DFT results

tetragonal BaO₂, -0.8% biaxial strain in the (100) plane by PBE → volume 17.5 Å³ per atom [measured: unstrained BaO2 (I4/mmm): volume 16.52 Å³/atom (diffraction)]
Mn₂FePtNi₄ (Pmm2, #25) by r2SCAN (remark: doubtful) → volume 12.2 Å³ per atom
Li₆BiAsO₈ (P2, #3) by PBEsol → volume 9.3 Å³ per atom
FeGe₂ (Fmmm, #69), at 10 GPa by PBEsol → volume 13.0 Å³ per atom
ordered MnZr₀.₅Ti₀.₅O₃ (R3, #146), +0.5% uniaxial strain along [1-100] by PBEsol → volume 11.2 Å³ per atom
InGa₂N₃ (P3m1, #156), +2.4% uniaxial strain along [1-100] by GFN1-xTB (tight binding) → volume 14.4 Å³ per atom
ordered Hg₀.₅Zn₀.₅Se (P3m1, #156) by PBE → volume 27.0 Å³ per atom
beta-Si₃N₄ (P6₃/m, #176) by r2SCAN → volume 10.4 Å³ per atom [measured: volume 10.39 Å³/atom (150 K, diffraction)]
ordered Hf₀.₇₅Zr₀.₂₅O₂ (P4̄m2, #115) by PBE → volume 11.3 Å³ per atom
InB2AsBi2 (Cm) by r2SCAN → volume 22.4 Å³ per atom
Hf2Zr3NbN6 (P3m1) by PET-OMAD-S (machine-learned potential) → volume 11.4 Å³ per atom
Ga₅AlAs₆ (P31m, #157) by LDA → volume 22.2 Å³ per atom
Ca₄ZnO₅ (I4/mmm, #139), +3% uniaxial strain along [001] by PBE → volume 13.7 Å³ per atom
half-Heusler TiNiSi by PBE → volume 14.5 Å³ per atom [measured: TiNiSi (Pnma): volume 13.19 Å³/atom (diffraction)]
Nb₄TiCN₄ (R3m, #160) by r2SCAN+D3(BJ)-ATM → volume 10.5 Å³ per atom
Hf5Ga3 (P63/mcm), +2.4% biaxial strain in the (0001) plane by r2SCAN → volume 20.0 Å³ per atom [measured: unstrained Hf5Ga3 (P63/mcm): volume 19.48 Å³/atom (diffraction)]